Simulation summary

When tin on the indium site in LiCd₂InTe₄ [I4̄2m, No. 121] (site fraction 1/4) is calculated with HSE06, the calculated largest spacing between adjacent energy levels near the Fermi level is 0.818 eV and the calculated electronic gap between occupied and empty levels is 0.000 eV.

When Hg substituting for Al in KAg2AlF6 [R-3] (1 in 4) is calculated with r²SCAN, the calculated largest spacing between adjacent energy levels near the Fermi level is 2.110 eV and the calculated electronic gap between occupied and empty levels is 0.000 eV.

When lanthanum on the yttrium site in Y₆MoO₁₂ [R3̄, No. 148] (8.33% La substitution) is calculated with HSE06, the calculated largest spacing between adjacent energy levels near the Fermi level is 3.742 eV and the calculated electronic gap between occupied and empty levels is 3.742 eV.

When a neutral Br vacancy in CaInClBr2 [Cmcm] (30-atom cell) is calculated with rVV10, the calculated largest spacing between adjacent energy levels near the Fermi level is 2.176 eV and the calculated electronic gap between occupied and empty levels is 0.264 eV.

When hexagonal-diamond germanium [P6₃/mmc, No. 194] is calculated with HSE06, the calculated largest spacing between adjacent energy levels near the Fermi level is 0.563 eV and the calculated electronic gap between occupied and empty levels is 0.563 eV.

When undoped AgGaSe2 (chalcopyrite, I-42d) is measured, the band gap is 1.83 eV (300 K). We ran HSE06 on iron on the gallium site in chalcopyrite AGSe [I4̄2d, No. 122] (25% Fe substitution) (remark: doubtful) and found that its calculated largest spacing between adjacent energy levels near the Fermi level is 1.331 eV and its calculated electronic gap between occupied and empty levels is 1.331 eV.

When a neutral missing phosphorus atom (site 4 of 8) in Ga₇AlP₈ [Cm, No. 8] (supercell size: 32 atoms) is calculated with HSE06, the calculated largest spacing between adjacent energy levels near the Fermi level is 0.516 eV and the calculated electronic gap between occupied and empty levels is 0.000 eV.

Experimentally, undoped MgCu2SiS4 (Pmn21) has an optical gap of 3.2 eV (at an unstated temperature, by diffuse reflectance). We ran vdW-DF-cx on palladium on the silicon site in wurtzite-stannite MgCu₂SiS₄ (site fraction 1/4) and found that its calculated largest spacing between adjacent energy levels near the Fermi level is 1.498 eV and its calculated electronic gap between occupied and empty levels is 0.082 eV.

We ran HSE06 on nitrogen on the oxygen site in Rb₂OsO₂F₄ [C2/m, No. 12] (site fraction 1/8) and found that its calculated largest spacing between adjacent energy levels near the Fermi level is 2.149 eV, its calculated electronic gap between occupied and empty levels is 2.149 eV, its total magnetic moment per cell is 1 μ_B and its maximum local spin moment is 0.560 μ_B.

We ran LC-ωPBE on Pb₃Sn₂S₄Se [C2, No. 5] (remark: doubtful: the cells may differ in a second way, such as a distortion that only some of them made, so their differences needn't come from the stated change) and found that its calculated largest spacing between adjacent energy levels near the Fermi level is 4.268 eV.

When yttrium on the strontium site in SrCa₃O₄ [Pm3̄m, No. 221] (site fraction 1/8) is calculated with HSE06, the calculated largest spacing between adjacent energy levels near the Fermi level is 4.921 eV and the calculated electronic gap between occupied and empty levels is 0.000 eV.

We ran r2SCAN+rVV10 on niobium on the titanium site in Cs₂TiP₂ [Ibam, No. 72] (site fraction 1/6) (remark: doubtful) and found that its calculated largest spacing between adjacent energy levels near the Fermi level is 0.278 eV.

We ran r²SCAN on Sn₃GeSi₁₀ [R3m, No. 160] and found that its calculated largest spacing between adjacent energy levels near the Fermi level is 0.239 eV and its calculated electronic gap between occupied and empty levels is 0.239 eV.

When indium on the mercury site in cubic mercuric fluoride (site fraction 1/16) is calculated with PBEsol, the calculated largest spacing between adjacent energy levels near the Fermi level is 0.778 eV and the calculated electronic gap between occupied and empty levels is 0.000 eV.

When indium on the tin site in Mg₂SnGeN₄ [Pmn2₁, No. 31] (site fraction 1/4) is calculated with BEEF-vdW, the calculated largest spacing between adjacent energy levels near the Fermi level is 1.539 eV and the calculated electronic gap between occupied and empty levels is 0.000 eV.

When a neutral missing sulfur atom (3-fold site) in ZrSnS₂Se₂ [Cc, No. 9] (supercell size: 24 atoms) is calculated with B3LYP, the calculated largest spacing between adjacent energy levels near the Fermi level is 0.868 eV and the calculated electronic gap between occupied and empty levels is 0.868 eV.

When neutral silicon on the germanium site (site 3 of 4) in Ge₅Si₃ [Amm2, No. 38] (supercell size: 48 atoms) is calculated with HSE06, the calculated largest spacing between adjacent energy levels near the Fermi level is 0.865 eV and the calculated electronic gap between occupied and empty levels is 0.865 eV.

When AlPSe₃ [C2/m, No. 12] is calculated with HSE06+D3(BJ), the calculated largest spacing between adjacent energy levels near the Fermi level is 1.395 eV and the calculated electronic gap between occupied and empty levels is 1.395 eV.

When S substituting for Br (next to 2 Mg and 1 Ni) in Mg2NiBr6 [C2/m] (1 in 18) is calculated with HSE06, the calculated largest spacing between adjacent energy levels near the Fermi level is 1.654 eV, the calculated electronic gap between occupied and empty levels is 1.577 eV, the total magnetic moment per cell is 5 μ_B and the maximum local spin moment is 1.611 μ_B.

When chlorine on the oxygen site (2-fold site) in glaserite-type K₃YV₂O₈ (4.17% Cl substitution) is calculated with HSE06 (remark: doubtful), the calculated largest spacing between adjacent energy levels near the Fermi level is 2.923 eV.

When a neutral missing fluorine atom (4-fold site) in BaSr₂ZnF₈ [P2/m, No. 10] (supercell size: 36 atoms) is calculated with AM05, the calculated largest spacing between adjacent energy levels near the Fermi level is 4.130 eV and the calculated electronic gap between occupied and empty levels is 0.000 eV.

When a neutral missing oxygen atom (site 2 of 3) in LiSc₂RuO₆ [P2₁/c, No. 14] (supercell size: 40 atoms) is calculated with HSE06 (remark: not the ground state), the calculated largest spacing between adjacent energy levels near the Fermi level is 1.097 eV, the calculated electronic gap between occupied and empty levels is 1.097 eV, the total magnetic moment per cell is 10 μ_B and the maximum local spin moment is 1.860 μ_B.

We ran HSE06+D3(BJ) on Sb substituting for Te in Mg2TeCl2 [R-3m] (1 in 7) (remark: doubtful: a missing or small moment may come from starting with too little spin, or none) and found that its calculated largest spacing between adjacent energy levels near the Fermi level is 1.405 eV, its total magnetic moment per cell is 0.000 μ_B and its maximum local spin moment is 0.000 μ_B.

When ruthenium on the iridium site in Mg₂IrInO₆ [R3, No. 146] (site fraction 1/4) is calculated with HSE06 (remark: not the ground state), the calculated largest spacing between adjacent energy levels near the Fermi level is 1.203 eV, the calculated electronic gap between occupied and empty levels is 1.203 eV, the total magnetic moment per cell is 9 μ_B and the maximum local spin moment is 2.188 μ_B.

In experiments on Al0.75Ga0.25N (alloy, wurtzite, P63mc), the band gap is 5.25 eV (film, 300 K, deep-UV photoluminescence). When As substituting for N (site 6 of 8) in GaAl3N4 [R3m] (4.17% As) is calculated with HSE06, the calculated largest spacing between adjacent energy levels near the Fermi level is 3.091 eV and the calculated electronic gap between occupied and empty levels is 3.091 eV.

We ran HSE06 on zinc on the nickel site in BaTiNiP₂ [I4̄m2, No. 119] (site fraction 1/5) and found that its calculated largest spacing between adjacent energy levels near the Fermi level is 0.482 eV.

Measurements on MgWO4 (P2/c) find a band gap of 4.06 eV (wolframite, direct, optical absorption). When huanzalaite (magnesium tungstate) is calculated with HSE06, the calculated largest spacing between adjacent energy levels near the Fermi level is 4.857 eV and the calculated electronic gap between occupied and empty levels is 4.857 eV.

When a neutral missing aluminum atom (site 5 of 7) in Al₇P₅As₂ [R3m, No. 160] (supercell size: 56 atoms) is calculated with LAK (remark: doubtful: the moment doesn't fit the electron count, so bands are partly filled on this k-mesh), the calculated largest spacing between adjacent energy levels near the Fermi level is 1.379 eV and the calculated electronic gap between occupied and empty levels is 0.000 eV.

Experiment gives undoped Cu2ZnSnSe4 (I-4) a band gap of 0.96 eV (300 K, direct, optical absorption). When magnesium on the copper site in stannite-type CZTSe (site fraction 1/8) is calculated with BEEF-vdW, the calculated largest spacing between adjacent energy levels near the Fermi level is 0.684 eV and the calculated electronic gap between occupied and empty levels is 0.000 eV.

Measurements on undoped SrTiO3 (perovskite, I4/mcm) find a band gap of 3.26 eV (single crystal, 3 K, optical absorption). We ran HSE06 on a neutral Sr-on-Ti antisite in tetragonal SrTiO3 [I4/mcm] (40-atom cell) (remark: doubtful: the cell isn't fully relaxed) and found that its calculated largest spacing between adjacent energy levels near the Fermi level is 2.479 eV, its calculated electronic gap between occupied and empty levels is 2.479 eV, its total magnetic moment per cell is 2 μ_B and its maximum local spin moment is 0.489 μ_B.

When Pb₅CdS₃Se₃ [Pmm2, No. 25] is calculated with HSE06, the calculated largest spacing between adjacent energy levels near the Fermi level is 0.677 eV and the calculated electronic gap between occupied and empty levels is 0.677 eV.

When a neutral Se vacancy (next to 1 Ga and 2 In) in a sheet of InGa3Se3S (32-atom cell) is calculated with HSE06, the calculated largest spacing between adjacent energy levels near the Fermi level is 1.863 eV and the calculated electronic gap between occupied and empty levels is 1.863 eV.